Within PBEsol, the barium lead tin oxide BaPb2Sn3O9 (No. 123) is found to have a cell length a of 4.093 Å, a lattice parameter c of 12.27 Å, a D_calc of 8.499 g cm⁻³, an average nearest-neighbor distance ⟨dNN⟩ of 2.211 Å, a minimum first-shell distance around O of 2.032 Å and a longest O–neighbour distance in the first coordination sphere of 2.069 Å. LaYHf2O7 (Imma) (-1% biaxial strain in the (100) plane) was studied in PBEsol, where its cell length a equals 7.507 Å, its unit-cell edge length b equals 7.376 Å, its lattice parameter c equals 10.45 Å, its D_calc equals 8.000 g cm⁻³, its average nearest-neighbor distance ⟨dNN⟩ equals 2.108 Å and its minimum first-shell distance around O equals 2.048 Å. Within r²SCAN, LiNbO3-type NiTiO3 (biaxially strained by -2% in the (0001) plane) is found to have a cell length a of 4.905 Å, a lattice parameter c of 14.11 Å, a D_calc of 5.240 g cm⁻³, an average nearest-neighbor distance ⟨dNN⟩ of 1.885 Å, a minimum first-shell distance around O of 1.856 Å and a longest O–neighbour distance in the first coordination sphere of 2.119 Å. Experiment gives NiTiO3 (R3c) a = 5.039, c = 13.84 Å (film, high-resolution X-ray diffraction). Experiment gives unstrained NiTiO3 (R-3) a density of 5.08 g/cm³. L12 Pt3Sn was studied in PBEsol, where its cell length a equals 4.006 Å, its D_calc equals 18.18 g cm⁻³ and its average nearest-neighbor distance ⟨dNN⟩ equals 2.833 Å. Experiment gives Pt3Sn (Pm-3m) a = 3.99 Å (cP4). Within PBE+U, the lithium manganese oxide Li5MnO4 (No. 41) is found to have a cell length a of 4.592 Å, a unit-cell edge length b of 9.096 Å and a lattice parameter c of 9.575 Å. Within PBEsol, CoNiB (Fmmm) (-2.4% biaxial strain in the (100) plane) is found to have a cell length a of 4.244 Å, a unit-cell edge length b of 6.768 Å, a lattice parameter c of 6.819 Å, a D_calc of 8.710 g cm⁻³, an average nearest-neighbor distance ⟨dNN⟩ of 2.077 Å and a minimum first-shell distance around Ni of 2.081 Å. the magnesium tin tantalum oxide MgSnTa2O8 (No. 38) (biaxially strained by +1% in the (010) plane) was studied in PBE, where its cell length a equals 6.424 Å, its unit-cell edge length b equals 5.639 Å, its lattice parameter c equals 9.477 Å, its D_calc equals 6.123 g cm⁻³, its average nearest-neighbor distance ⟨dNN⟩ equals 1.934 Å and its minimum first-shell distance around Ta equals 1.838 Å. Within PBE, the scandium aluminum nitride ScAlN2 (No. 156) is found to have a cell length a of 3.340 Å, a lattice parameter c of 5.210 Å, a D_calc of 3.298 g cm⁻³, an average nearest-neighbor distance ⟨dNN⟩ of 1.953 Å, a minimum first-shell distance around N of 1.891 Å and a longest N–neighbour distance in the first coordination sphere of 2.167 Å. fcc Ir (Fm-3m) (+0.75% biaxial strain in the (111) plane) was studied in PBE, where its cell length a equals 3.885 Å, its D_calc equals 21.78 g cm⁻³, its average nearest-neighbor distance ⟨dNN⟩ equals 2.737 Å, its minimum first-shell distance around Ir equals 2.737 Å, its longest Ir–neighbour distance in the first coordination sphere equals 2.757 Å and its εzz (z normal to the (111) plane) equals -0.385 %. Experiment gives unstrained Ir (fcc, Fm-3m) a = 3.839 Å (synthetic) and a density of 22.6 g/cm³ (298 K). Ni3Al4 (C2/m) was studied in PBEsol, where its cell length a equals 11.29 Å, its unit-cell edge length b equals 3.842 Å, its lattice parameter c equals 4.752 Å, its D_calc equals 4.804 g cm⁻³, its average nearest-neighbor distance ⟨dNN⟩ equals 2.393 Å and its β (conventional cell) equals 107.8 °. the sodium calcium nickel fluoride Na2CaNiF7 (No. 46) was studied in PBE+U, where its cell length a equals 11.09 Å, its unit-cell edge length b equals 7.595 Å and its lattice parameter c equals 7.785 Å. Within PBE+D3(BJ), Te3O4 (No. 47) (4 GPa) is found to have a cell length a of 5.402 Å, a unit-cell edge length b of 6.176 Å, a lattice parameter c of 8.365 Å, a D_calc of 5.316 g cm⁻³, an average nearest-neighbor distance ⟨dNN⟩ of 2.069 Å and a minimum first-shell distance around Te of 1.981 Å. Within PBE, Co2NiSi6 (I4/mmm) (-1% uniaxial strain along [110]) is found to have a cell length a of 3.787 Å, a lattice parameter c of 16.20 Å, a D_calc of 4.934 g cm⁻³, an average nearest-neighbor distance ⟨dNN⟩ of 2.312 Å, a minimum first-shell distance around Si of 2.299 Å and a longest Si–neighbour distance in the first coordination sphere of 2.344 Å. BaReO3 (Pm-3m) (+0.5% biaxial strain in the (111) plane) was studied in PBE, where its cell length a equals 4.055 Å, its D_calc equals 9.256 g cm⁻³, its average nearest-neighbor distance ⟨dNN⟩ equals 2.193 Å, its minimum first-shell distance around Re equals 2.027 Å, its longest Re–neighbour distance in the first coordination sphere equals 2.027 Å and its εzz (z normal to the (111) plane) equals -0.452 %. In2Al2AsSb3 (No. 44) (0.5 GPa) was studied in r²SCAN, where its cell length a equals 5.699 Å, its unit-cell edge length b equals 5.801 Å, its lattice parameter c equals 11.99 Å, its D_calc equals 6.064 g cm⁻³, its average nearest-neighbor distance ⟨dNN⟩ equals 2.746 Å and its minimum first-shell distance around Sb equals 2.760 Å. CdZnSeTe (No. 156) (biaxially strained by +1.5% in the (11-20) plane) was studied in PBE, where its cell length a equals 4.397 Å, its lattice parameter c equals 7.257 Å, its D_calc equals 5.325 g cm⁻³, its average nearest-neighbor distance ⟨dNN⟩ equals 2.596 Å, its minimum first-shell distance around Zn equals 2.506 Å and its longest Zn–neighbour distance in the first coordination sphere equals 2.696 Å.